Within r²SCAN+rVV10, Zr12CsSi12Te8Se4I (#65) is found to have an atomic volume of 22.5 Å3/atom. Sr2BeSO6H2F2 (#5) was studied in HSE06, where its atomic volume equals 12.3 Å3/atom. Within r²SCAN, TlV3O8 (Cmcm) is found to have an atomic volume of 13.3 Å3/atom. Experimentally, TlV3O8 (P21/m) has a volume of 13.55 Å³/atom (diffraction). Within PBEsol, PdMo2 (#11) is found to have an atomic volume of 15.0 Å3/atom. Within r²SCAN+rVV10, SnAl16In14TcSb32 (#111) is found to have an atomic volume of 31.6 Å3/atom. In14Ni12RbCs (#10) was studied in r²SCAN+rVV10, where its atomic volume equals 20.0 Å3/atom. Within r²SCAN, HfGeO4 (#1) is found to have an atomic volume of 10.4 Å3/atom. As measured, HfGeO4 (I41/a) has a volume of 10.34 Å³/atom (diffraction). Na3LiNb4O12 (R-3) was studied in PBEsol, where its atomic volume equals 12.4 Å3/atom. Within HSE06, MgLi2SiS4 (#62) is found to have an atomic volume of 19.9 Å3/atom. Within PBEsol, InSc2N (#194) is found to have an atomic volume of 16.7 Å3/atom. Within r²SCAN, low cristobalite (SiO2) is found to have an atomic volume of 14.3 Å3/atom. In experiments on SiO2 (P41212), the volume is 14.40 Å³/atom (338 K, diffraction). Within r²SCAN, SnSiSe4 (#82) is found to have an atomic volume of 29.6 Å3/atom.